DFT results

Crystal, Space group, System, Theory, Remark, Result, experiment
Pt1 Si1, P4/nmm, -, HSE12s, -, calculated band gap 0.00 eV, "Pt1 Si1 (B31, Pnma): band gap 0 eV (a metal, no gap)"
D022 VNi3, -, "+1.6% strain along [001], no Poisson relaxation", CHGNet 0.3.0 (machine-learned potential), -, "strain energy 1.883 meV atom⁻¹; uniaxial stress (+ tensile, − compressive) 3.291 GPa", -
CuAu-ordered CuInS2, -, +3% equibiaxial strain in (110), revTPSS, -, strain energy 6.071 meV atom⁻¹; average in-plane stress (tensile positive) 1.658 GPa, -
ScPtCuZn, F-43m, -, HSE06, -, electronic density of states near the Fermi level (within about 0.2 eV) 0.408 states/eV per atom; mean Fermi velocity ⟨vF⟩ 7.842 10⁵ m/s, -
Al1 Co2 Ta1, Fm-3m, -1.5% [110] uniaxial strain, WC, -, electronic density of states near the Fermi level (within about 0.2 eV) 0.462 states/eV per atom; mean Fermi velocity ⟨vF⟩ 2.810 10⁵ m/s; degree of spin polarisation around EF 14.66 %; largest local spin magnetic moment μ_spin 1.001 Bohr magnetons, unstrained Al1 Co2 Ta1 (Fm-3m): ordered moment 0.75 μB (for Co)
Ba2 Bi1 O6 Ta1, C2/m, -1% [001] uniaxial strain, PBEsol, -, "strain energy 0.804 meV atom⁻¹; uniaxial stress (+ tensile, − compressive) -1.654 GPa", -
AlB2-type BaGa2, P6/mmm, -, rev-vdW-DF2, without LO-TO splitting, maximum zone-center phonon frequency (no LO-TO splitting) 193 cm⁻¹, -
ScAlO3 perovskite, -, -, PBEsol, -, ΔHf -3.36 eV per atom, -
Al1 Ta1 W6, P4/mmm, -, PBEsol, -, intrinsic resistivity at 300 K 24.0 μΩ cm, -
N4 Nb1 Ti1 W2, Pmm2, -, PBEsol, without LO-TO splitting, maximum zone-center phonon frequency (no LO-TO splitting) 627 cm⁻¹, -
pseudobrookite MgTi2O5, -, -, PBEsol, -, ΔHf -3.08 eV per atom, "formation enthalpy -2509 kJ/mol (298 K, NIST-JANAF thermochemical tables)"
NSe, C2/c, at 2 GPa, rev-vdW-DF2, -, atomic volume 16.8 Å^3/atom, -
KAuSe2, P4/mbm, -2% biaxial strain in the (100) plane, WC, -, calculated direct band gap 1.102 eV, -
Al1 Li1 O2, I-42d, -, HSE06, -, calculated direct band gap 7.152 eV, -
As7 P5 Ru3, P1, "+3% strain along [010], no Poisson relaxation", r2SCAN, without LO-TO splitting, maximum zone-center phonon frequency (no LO-TO splitting) 412 cm⁻¹, -
Br1 H1 I1 La1, R3m, -, rVV10, -, single-crystal elastic constant C13 10.45 GPa; single-crystal elastic constant C33 33.06 GPa; single-crystal elastic constant C44 7.75 GPa; Hill-averaged Poisson ratio 0.259, -